According to r2SCAN+rVV10, Ca5As3H in P63/mcm has a calculated VBM–CBM gap of 0.8 eV.
At the r2SCAN+rVV10 level, KRhO2 in R-3m shows a mass per unit volume of 5.82 g/cm³ and an E_coh per atom of 4.43 eV atom⁻¹.
At the r2SCAN level, HfInB in P-3m1 (spin polarization neglected) shows a formation enthalpy of -0.6 eV atom⁻¹.
According to r2SCAN, Rb2TiI4Cl2 in I4/mmm has a formation enthalpy of -1.5 eV atom⁻¹.
At the r2SCAN level, Ta2Mn2Fe in I4/mmm shows a formation enthalpy of 0.0 eV atom⁻¹.
At the HSE06 level, elpasolite Rb2KHoF6 in Fm-3m (remark: 4f levels left out) shows a calculated min. direct gap of 8.33 eV.
According to r2SCAN+U, CoF4 in I41md (remark: the magnetic order is undecided) has a maximum local magnetic moment of 0.75 Bohr magnetons, a net magnetization of 0.21 T and a ferromagnetic stabilization energy relative to the lowest competing magnetic order of 0.1 meV per magnetic atom.
At the HSE06 level, KLiSO4 in I-4 shows a formation enthalpy of -2.0 eV atom⁻¹.
At the r2SCAN+U+rVV10 level, CrMoCl6 in R-3 shows a volume of 21 Å³/atom.
At the r2SCAN level, Li4N2(CN2) in P4/mmm shows a mass per unit volume of 1.56 g/cm³, a signed distance to the hull of all other phases (positive above) of 56 meV/atom and an E_coh per atom of 4.22 eV atom⁻¹.
According to r2SCAN, IrIn4 in P4/mmm has a formation enthalpy of -0.2 eV atom⁻¹.
According to PBE, MgZn2P2 in P-3m1 has a net magnetic moment μ of 0.0 μ_B/atom.
According to PBE, K2Na8O5 in I4/mmm has a rigidity modulus of 24 GPa and a Young's modulus E of 61 GPa.
According to PBE, TaMn2 in Fd-3m has a formation enthalpy of -0.2 eV atom⁻¹. Experimentally, TaMn2 (P63/mmc) has a formation enthalpy of -43 kJ/mol (give or take 0.026, by direct synthesis calorimetry).
At the PBE level, MnNiPt in Pmma shows a net magnetic moment μ of 0.0 μ_B/atom.
According to PBE, caesium bismuthide (Cs3Bi) in P2_13 has a formation enthalpy of -0.3 eV atom⁻¹.
At the r2SCAN level, Mn2Fe5As4 in P4mm shows a formation enthalpy of -0.2 eV atom⁻¹.
At the PBE level, Sc2BeC2 in I4/mmm shows a bulk modulus of 127 GPa.
According to r2SCAN, SnTcO4 in I41md has a formation enthalpy of -1.7 eV atom⁻¹.
According to r2SCAN+D3, ordered HgI1.5Br0.5 in Pmm2 (gap: HSE06, wavelength: 589, thickness: 500) has a calculated EP at the smallest direct gap of 1.21 eV.
At the HSE06 level, Ga2SbAs in Pmc21 shows a calculated min. direct gap of 0.70 eV. Measurements on GaAs0.5Sb0.5 (alloy, F-43m) find a band gap of 0.81 eV.
According to HSE06, ZnCrF6 in R-3 has a calculated min. direct gap of 3.20 eV.
At the r2SCAN+rVV10 level, gallium trifluoride (GaF3) in R-3c shows a calculated VBM–CBM gap of 6.3 eV. In the lab, it shows a band gap of 9.8 eV.
According to PBE, RhPd5Pt2 in I4/mmm has a formation enthalpy of 0.0 eV atom⁻¹.